Calculated properties

[DFT (PBEsol)] Ni2InSb (Pmn21, #31), (1 0 0) face, thickness t = 7.7 Å: avg. NN distance rNN = 2.525 Å, slab thickness d between the centres of the outermost atoms = 6.113 Å, closest atom–atom distance = 2.513 Å
[PET-MAD-S 1.6 (machine-learned potential)] zincblende ZnS (F-43m, #216): cell volume per atom = 20 Å^3/atom; vs measured: volume = 19.78 Å³/atom (diffraction)
[TPSS] ZnCl2 (Pna21, #33), (1 0 0) face, thickness t = 12.8 Å: CBM depth below vacuum = 3.6 eV
[DFT (PBEsol)] PtAu (P4/mmm), (110) surface, 6.0 Å film (remark: doubtful: the k-mesh, or the interpolation on it, may be too coarse): density of electronic states g(E) within roughly 0.2 eV on either side of the Fermi level = 0.955 states/eV per atom
[DFT (PBEsol)] GaBAsSb (R3m), (11-20) surface, 7.7 Å film: CBM depth below vacuum = 4.3 eV
[PBE+D3(BJ)] WReSe4 (Cm, #8): cell volume per atom = 20 Å^3/atom
[optB86b-vdW] B20 CoSi (P213), (001) surface, 13.2 Å film (remark: doubtful: it includes the strain energy of another functional's geometry): surface energy = 2.3 J m⁻²
[DFT-LDA] Mg4ZnO5 (R-3m, #166), neutral Mg-site vacancy (V_Mg) (site 1 of 2), pure-element reservoirs, 40-atom supercell (remark: doubtful: it includes the strain energy of another functional's geometry): formation energy E_f = 8.6 eV
[DFT (PBE)] B2 CoFe (Pm-3m, #221), (1 1 0) face, thickness t = 8.0 Å: surface energy = 2.3 J m⁻²
[DFT (r2SCAN)] α-GeSe (Pnma, #62), nanosheet, 4-layer-thick film: CBM depth below vacuum = 3.7 eV; vs measured: GeSe (Pnma): electron affinity = 4.27 eV (ionisation energy less the band gap)
[DFT (PBEsol)] SnPtS4 (Imma): reciprocal of the direction-averaged inverse hole effective mass = 0.633 m0
[DFT (PBE)] CrMn3Te4 (P-3m1) (remark: not the ground state): theoretical bandgap = 0.0 eV
[DFT-LDA] Ni2GeSi (Pmm2, #25), (1 1 0) face, thickness t = 4.6 Å: surface energy = 1.2 J m⁻²
[HSE06@PBE] LaY2LuO6 (P3m1, #156), (11-20) face, thickness t = 7.4 Å: theoretical min. direct gap = 4.397 eV
[DFT (PBEsol)] Ni, slab model of the (111) surface, ~10 Å thick, outermost Ni replaced by Co: theoretical bandgap = 0.0 eV
[HSE06@PBE] Ge2Si3 (C2/m, #12), (0 0 1) face, H-passivated thin film, t = 5.3 Å: theoretical min. direct gap = 2.948 eV
[DFT (r2SCAN)] CoPd (C2/m, #12), (0 0 1) face, thickness t = 17.5 Å: vacuum work function = 4.5 eV
[revTPSS] pyrite-type NiS2 (Pa-3), Co substituting for Ni, 1 in 8: density of electronic states g(E) within roughly 0.4 eV on either side of the Fermi level = 0.722 states/eV per atom
[DFT (PBEsol)] ZrSnSe3S, nanosheet: avg. NN distance rNN = 2.634 Å, thickness d from the bottommost to the topmost atom = 3.230 Å, unit cell dimension a = 7.438 Å, unit-cell parameter b = 13.17 Å, S–neighbour distance averaged over the 3 closest atoms = 2.585 Å, Se–neighbour distance averaged over the 3 closest atoms = 2.700 Å
[DFT (PBEsol)] Mo2WGeSi5 (Cm, #8): density of electronic states g(E) within roughly 0.4 eV on either side of the Fermi level = 0.146 states/eV per atom, mixing energy relative to W3GeSi5 and Mo3GeSi5 in the Cm structure = -3.993 meV atom⁻¹
[PBE+D3(BJ)] Ga8P7Sb (Cm, #8): cell volume per atom = 22 Å^3/atom
[DFT (PBE)] Heusler FeCo2Ge (Fm-3m, #225), (1 1 0) face, thickness t = 8.0 Å: density of electronic states g(E) within roughly 0.2 eV on either side of the Fermi level = 0.565 states/eV per atom, spin polarization ratio near the Fermi energy = -14.54 %, maximum local spin moment = 2.881 μB
[MACE-MPA-0 (machine-learned potential)] WC-type NbN, neutral N-site vacancy (V_N), niobium-rich, 54 atoms/cell: formation energy E_f = 1.2 eV
[Vashishta (force field)] wurtzite InP (P63mc, #186): cell volume per atom = 26 Å^3/atom; vs measured: InP (F-43m): volume = 25.27 Å³/atom (diffraction)